DFT results

Formula  Symmetry  System  Theory  Remark  Result  observed
CoRbF₃  Pm3̄m  -  r²SCAN+rVV10  -  calculated smallest direct band-gap energy Eg,dir 1.84 eV  -
FeB-type HfSi  -  -  optB86b-vdW  -  heat of formation -0.81 eV/atom  formation enthalpy = -34 kcal/mol (298 K, listed as formation energy)
GdAlO3 perovskite  Pnma  -  RPBE  -  electronic contribution to the dielectric constant 4.48  -
orthorhombic CuGeO₃  -  -  PBE+D3  in its own antiferromagnetic order  net spin moment 0.00 μB per atom  -
PtAs₂  Pa3̄  -  optB86b-vdW  -  elastic constant C33 305 GPa; elastic constant C44 70.1 GPa; elastic constant C66 70.1 GPa  -
Ba₆SbB₃S₁₂  P2₁/c  on the r2SCAN+rVV10 structure  HSE  -  calculated smallest direct band-gap energy Eg,dir 3.38 eV  -
Mn₃Si  Fm3̄m  -  r²SCAN0  -  Mn spin magnetic moment ms 4.30 μB  ordered moment = 2 μB (Heusler type, for Mn, Mn I site, approximate)
orthorhombic BeSiN₂  Pna2₁  -  vdW-DF3-opt2  -  mean atomic volume 8.4 Å³ per atom  volume = 8.36 Å³/atom (diffraction)
Bi2O2Se  I4/mmm  on the r2SCAN structure  r²SCAN with spin-orbit coupling  by independent particles and with the shift to HSE06's gap, at long wavelengths  real part of the refractive index 3.41; linear birefringence 0.419  -
Rb₃Sb₂Br₉  P3̄m1  -  HSE  -  calculated smallest direct band-gap energy Eg,dir 2.51 eV  optical gap = 2.48 eV
chalcopyrite MgSiP2  I-42d  -  rev-vdW-DF2  -  unit-cell edge length a 5.733 Å; unit-cell edge length c 10.216 Å  a = 5.72, c = 10.11 Å
Mo₂FeRbO₈  P3̄m1  -  vdW-DF3-opt2  in its own antiferromagnetic order  net spin moment 0.00 μB per atom  -
RbInS2  C2/c  -  HSEsol  -  mean atomic volume 29.2 Å³ per atom  volume = 29.33 Å³/atom (diffraction)
HT-CoLiO₂  -  -  HSEsol  the highest of several in any direction  ωLO(q → 0) 754 1/cm  -
Ga₄Bi₂O₉  Pbam  -  B3LYP  -  calculated smallest direct band-gap energy Eg,dir 4.76 eV  band gap = 2.75 eV (powder)
Ruddlesden-Popper Zr₂Ba₃S₇  P4₂/mnm  -  HSE  -  calculated VBM–CBM gap 1.59 eV  band gap = 1.28 eV (single crystal, 295 K, photoluminescence peak)
cubic Laves phase Rh₂La  -  -  r²SCAN+rVV10  -  cohesive energy per atom 6.02 eV/atom  -
orthorhombic PbCsBr₃  -  -  BEEF-vdW  -  orientation-averaged shear modulus G 6.32 GPa; Young's modulus of a randomly oriented polycrystal 16.8 GPa; Poisson's ratio (polycrystalline average) 0.330; elastic constant C11 25.0 GPa; elastic constant C12 10.5 GPa; elastic constant C13 15.4 GPa  Young's modulus = 15.8 GPa
GdMnO3  Pnma  -  vdW-DF3-opt2  -  net spin moment 0.60 μB per atom  -
HoVO4  I41/amd  -  PBE0  -  elastic constant C33 336 GPa; elastic constant C44 51.3 GPa; elastic constant C66 20.3 GPa  C33 = 310.5 GPa, C44 = 48.5 GPa, C66 = 16.07 GPa
B1 SrO  -  -  r²SCAN+rVV10  -  zone-centre transverse optical phonon frequency 222 1/cm  zone-centre TO phonon = 227 cm⁻¹
bunsenite (NiO)  -  -  revPBE+D3  D3 may have made this false  heat of formation -0.58 eV/atom  formation enthalpy = -57.5 kcal/mol (298 K)
NaGe₃P₃  Pmc2₁  on the r2SCAN structure  DD-RSH-CAM with spin-orbit coupling  -  calculated VBM–CBM gap 1.95 eV  band gap = 2.06 eV (powder, diffuse reflectance)
LiI  Fm3̄m  -  HSEsol  -  calculated smallest direct band-gap energy Eg,dir 5.35 eV  band gap = 6.4 eV